First-principles data

| crystal | symmetry | case | method | remark | result | experiment |
|---|---|---|---|---|---|---|
| Ca₃AsPO₈ | #160 | +2% strain applied along the [112̄0] axis | PBE | doubtful | directionally averaged hole effective mass (harmonic mean) 2.721 m₀ | - |
| Pd2Ni2PtSi3 | Pm | - | PET-OMat-S (machine-learned potential) | - | V/N 14.0 A^3/atom | - |
| gallium(II) sulfide | - | free-standing 2D crystal, uniaxial strain of +1% in the sheet plane, transverse to the shortest primitive vector | RPBE | - | electron affinity (EA) 3.75 eV | - |
| Ir₇Pt | #65 | (010) in-plane biaxial strain of +2.4%, no out-of-plane cell relaxation | PET-OMAD-S (machine-learned potential) | - | elastic strain energy 36.46 meV/atom; average in-plane stress (σxx + σyy)/2 (tensile > 0) 16.60 GPa | - |
| GaBP₂ | #160 | biaxially strained by -1% in the (0001) plane | WC | - | calculated lowest direct band-gap energy E_dir 1.213 eV | - |
| TaNb2Ru3 | P4/mmm | -1.2% biaxial strain in the (100) plane | SevenNet-0 (machine-learned potential) | - | V/N 16.2 A^3/atom | - |
| ordered Ti₀.₅Zr₀.₅C | #123 | - | LDA | - | enthalpy of formation -0.88 eV per atom | - |
| Al2AsSb | P3m1 | on the lattice of Ga2AsSb | PBE+D3 | without LO-TO splitting | highest Γ-point phonon frequency 352 cm^-1 | - |
| RuCuAg | I4mm | +0.5% biaxial strain in the (110) plane | WC | - | calculated band-gap energy 0.00 eV | - |
| SrAg₂ | #227 | cell parameters taken from NaAg₂ | PBE | - | electronic DOS in a window of about ±0.2 eV centered on the Fermi energy 0.708 states/eV per atom | - |
| TlFeO₃ | #167 | biaxially strained by -1% in the (101̄0) plane | PBE | - | calculated band-gap energy 0.00 eV | - |
| osmium | #194 | - | r2SCAN | - | electronic DOS in a window of about ±0.2 eV centered on the Fermi energy 0.578 states/eV per atom; mean magnitude of the group velocity on the Fermi surface 8.159 10⁵ m/s; G_VRH 277.2 GPa; E_Hill 687.0 GPa; elastic stiffness c11 793.0 GPa; elastic stiffness c12 250.7 GPa | shear modulus 275.2 GPa (single crystal, Hill average of measured single-crystal constants), Young's modulus 675.2 GPa (single crystal, Hill average of measured single-crystal constants), C11 749.5 GPa (single crystal, 300 K), C12 229.9 GPa (single crystal, 300 K) |